DFT results

1. Bi2ScAlO6 (P-6m2): rSCAN theoretical minimum direct band gap 2.018 eV
2. monoclinic Tl2SrPbI6 (C2/m), -4.5% biaxial strain in the (001) plane: HSE06@PBE theoretical minimum direct band gap 3.106 eV
3. monoclinic ordered Ge0.25Si0.75O2 (P2/m): r²SCAN0 theoretical minimum direct band gap 6.851 eV
4. trigonal Se, at 1.5 GPa: r²SCAN+D3(BJ) theoretical minimum direct band gap 0.909 eV [lab value: Se (P3221) at ambient pressure: smallest direct gap 1.95 eV (at an unstated temperature)]
5. monoclinic In4Ga3P6As (Cm), +1.12% shear strain between [010] and [100]: r2SCAN theoretical minimum direct band gap 1.191 eV
6. MgAgAs-type HfNiSn, -4.5% uniaxial strain along [111], other dimensions held: GW (G0W0 from PBEsol) theoretical minimum direct band gap 1.583 eV
7. rhombohedral PbGeSeTe (R3m): B3LYP theoretical minimum direct band gap 1.270 eV
8. orthorhombic ordered Sc0.75In0.25N (Cmmm), +2% uniaxial strain along [001], other dimensions held: HSEsol theoretical minimum direct band gap 1.754 eV
9. rhombohedral K4ZnP2 (R-3m), +4.5% shear strain between [0001] and [1-100]: r2SCAN theoretical minimum direct band gap 1.407 eV
10. rhombohedral LiInPI (R3m): GLLB-SC theoretical minimum direct band gap 1.896 eV
11. orthorhombic AuBiCl4 (Cmmm), at 3 GPa: PBE+D3(BJ) theoretical minimum direct band gap 1.076 eV
12. tetragonal AlGe2TaO6 (P4/mmm): PBEsol theoretical minimum direct band gap 1.208 eV